{"formula": "F2Mn", "sg": "Aea2", "xc": "r2SCAN+U", "net magnetization [μB per atom]": 0.00}
{"formula": "LiLu", "sg": "Pm-3m", "xc": "r2SCAN", "formation energy [eV atom⁻¹]": 0.20}
{"formula": "GdNaSr2Te4", "sg": "I4/mmm", "xc": "r2SCAN+rVV10", "volume [Å³ per atom]": 34.4}
{"formula": "Li2SnYb", "sg": "Fm-3m", "xc": "r2SCAN", "net magnetization [μB per atom]": 0.00}
{"formula": "Au3Bi2K3", "sg": "R-3m", "xc": "PBE", "formation energy [eV atom⁻¹]": -0.38}
{"formula": "GaV", "sg": "I41/amd", "xc": "r2SCAN", "volume [Å³ per atom]": 13.8}
{"formula": "CoRh", "sg": "P-6m2", "xc": "r2SCAN", "net magnetization [μB per atom]": 1.37}
{"formula": "Fe3O8Zn3", "sg": "C2/m", "xc": "r2SCAN+U", "formation energy [eV atom⁻¹]": -1.61}
{"formula": "BaF4Mg", "sg": "Cmc21", "xc": "r2SCAN", "remark": "without LO-TO splitting", "highest-frequency Γ mode without LO–TO splitting [cm-1]": 515}
{"formula": "CeTe6Tl9", "sg": "I4/m", "xc": "r2SCAN", "volume [Å³ per atom]": 34.1}
{"formula": "O6PaRb2W", "sg": "I4/mmm", "xc": "r2SCAN+U", "incompressibility [GPa]": 151}
{"formula": "SSn", "sg": "Pmn21", "xc": "G0W0 from r2SCAN", "lowest direct r2SCAN+G0W0 bandgap [eV]": 1.45, "minimum direct gap minus fundamental gap from G0W0 on top of r2SCAN [eV]": 0.02, "measured": "SSn (alpha-SSn, orthorhombic Pnma): smallest direct gap = 1.39 eV (single crystal, 27 K, spectroscopic ellipsometry)"}
{"formula": "Zr2NiAs", "sg": "P21/m", "xc": "r2SCAN", "volume [Å³ per atom]": 18.6}
{"formula": "Cl6Cs2CuPb", "sg": "Fm-3m", "xc": "r2SCAN+rVV10", "formation energy [eV atom⁻¹]": -1.65}
{"formula": "BaBr6CrRb2", "sg": "P-1", "xc": "r2SCAN+rVV10", "volume [Å³ per atom]": 33.9}
{"formula": "AgClS3Sc2", "sg": "P3m1", "xc": "r2SCAN+rVV10", "mass per unit volume [g/cm^3]": 3.82, "E_compound − E_competing phases [meV atom⁻¹]": 102, "atomisation energy per atom [eV atom⁻¹]": 4.89}